Simulation summary

Crystal  Symmetry  Case  lab value  Functional  Remark  Result
V₃Ti  P4/nmm, #129  (110) slab  -  the study of adsorption in HSE06 (starting from r²SCAN's structures)  -  Ead of H using HSE06 -0.99 eV
RbErHgTe3  Cmcm  (100) surface, atoms: as cut  -  r²SCAN+rVV10  a learned potential puts a cut that couldn't be used 0.06 J/m² lower; 4f levels left out  depth of the valence band maximum below the vacuum level in semilocal DFT 4.30 eV; semilocal electron affinity χ = E_vac − EC 3.10 eV
CrFeY₂O₆  P2₁/c, #14  (111) slab  -  r²SCAN+U  -  adsorption energy of atomic hydrogen on a surface anion -1.25 eV
Sr₃LaC₂N₄F₅  Cm, #8  (010) slab  -  r²SCAN+rVV10  -  specific surface energy 0.9 J/m²
Ga₄Co₂V  R3̄m, #166  -  -  r²SCAN  -  magnetization M 0.0 Bohr magnetons per atom
Sn₃PdSr  I4mm, #107  -  -  r²SCAN  -  bulk modulus K 64 GPa
In₂Sr₆O  Fm3̄m, #225  (110) slab  -  r²SCAN  on the first side of (110), N next to Sr, H to In and Sr  r2SCAN E_act for NH₃_ads dissociation 0.71 eV; r²SCAN co-adsorption energy of adjacent NH₃ fragments -1.78 eV; r²SCAN transition state energy for dissociative chemisorption of NH₃ -0.017 eV
PtZr₂Si₂  Immm, #71  -  -  r²SCAN  -  energy of oxygen adsorption with the regularized-restored SCAN (r²SCAN) functional -2.023 eV
CaIrO3  Cmcm  (130) surface  -  RPBE  on (130), next to Ir and O  RPBE activation energy for H₂ dissociation from the gas phase 0.15 eV; RPBE activation energy for H₂* dissociation 0.48 eV; transition-state energy ETS for dissociative adsorption of H₂ with the RPBE functional 0.15 eV; final-state energy EFS for H₂ dissociation (adjacent fragments, RPBE) -1.06 eV
WNbTa  Fmm2, #42  (001) slab  -  r²SCAN  -  r2SCAN molecular adsorption energy of H₂O -0.65 eV
SnAlCuSe₄  I4̄, #82  -  -  r²SCAN+rVV10  -  average volume per atom 25 Å³ per atom
löllingite (FeAs₂)  -  -  volume 15.23 Å³/atom (diffraction)  r²SCAN  -  average volume per atom 15 Å³ per atom
Ba15MnP48  P1  -  -  r²SCAN+rVV10  -  E_f -0.8 eV/atom
InZn₂PN₄  Pc, #7  (010) slab  -  r²SCAN  -  specific surface energy 1.5 J/m²
MgPb₂Sr₃O₈  Pm, #6  (110) slab  -  r²SCAN  -  specific surface energy 0.8 J/m²
Mn₅Mg₄Te₃O₁₈  C2/c, #15  (100) slab  -  r²SCAN+U  -  specific surface energy 1.1 J/m²
Sn₆HgLu₃  Cmmm, #65  -  -  r²SCAN+rVV10  -  E_f -0.5 eV/atom
Au₂SrSe₂  I4₁/amd, #141  -  -  HSE  -  calculated bandgap 2.4 eV
Hg12Be3OSe15  P1  no spin  -  r²SCAN+rVV10  -  D_calc 7.65 g/cm3; cohesive energy (E_coh) 2.44 eV/atom
In₂AsSe  P4/mmm, #123  (001) slab  -  r²SCAN+rVV10  -  specific surface energy 0.5 J/m²
Ca2Zr3O8  C2/m  -  -  r²SCAN  -  E_f -3.6 eV/atom
Ga17SbO18(AsO4)6  P1  -  -  r²SCANh  -  calculated Eg^SOC 2.51 eV; D_calc 5.25 g/cm3; energy relative to the most stable decomposition products 48 meV/atom
ordered CdTe₀.₅Se₀.₂₅S₀.₂₅  I4̄2m, #121  -  -  HSE06+D3  -  calculated bandgap 1.4 eV
Sc₂Ge  Pnma, #62  (210) slab  -  r²SCAN  -  work function Φ 3.7 eV
In₂CuNa₂  R3̄m, #166  (011̄8) slab  -  r²SCAN  -  work function Φ 3.0 eV
Hf₃Lu₄O₁₂  P1̄, #2  -  -  r²SCAN  -  shear modulus G 87 GPa; Young's modulus E 224 GPa
CdMg₂SeS₂  Cmc2₁, #36  -  -  the study of doping limits (r²SCAN, against HSE06's band edges)  -  n-type dopability limit below the conduction-band minimum (CBM) -0.23 eV; lowest Fermi level attainable by p-type doping, referenced to the VBM 0.20 eV
Al₅Ti₃  Cmmm, #65  -  -  r²SCAN  -  E_f -0.4 eV/atom
Li2Sm2Zn15  R-3m  (0001) surface  -  RPBE  relaxed again to a volume 8% larger than its try's  nitrogen adsorption energy calculated with the RPBE functional -0.62 eV
CsCl-type InLa  Pm3̄m, #221  -  -  r²SCAN+rVV10  -  elongation of the equilibrium crystal shape 1; Wulff shape flatness 1; Wulff area ratio A_{hkl}/A_total for the dominant form 50 %; mean surface energy of the equilibrium morphology 1.012 J/m²; formation energy at a particle size of 5 nm -0.403 eV/atom; sphericity of the Wulff shape 0.96
TiCaTeO₆  P312, #149  (0001) slab  -  r²SCAN  -  ionisation energy 5.7 eV
ilmenite TiCdO₃  -  -  formation enthalpy -1231 kJ/mol (298 K, Barin's thermochemical tables)  r²SCAN+rVV10  -  E_f -2.6 eV/atom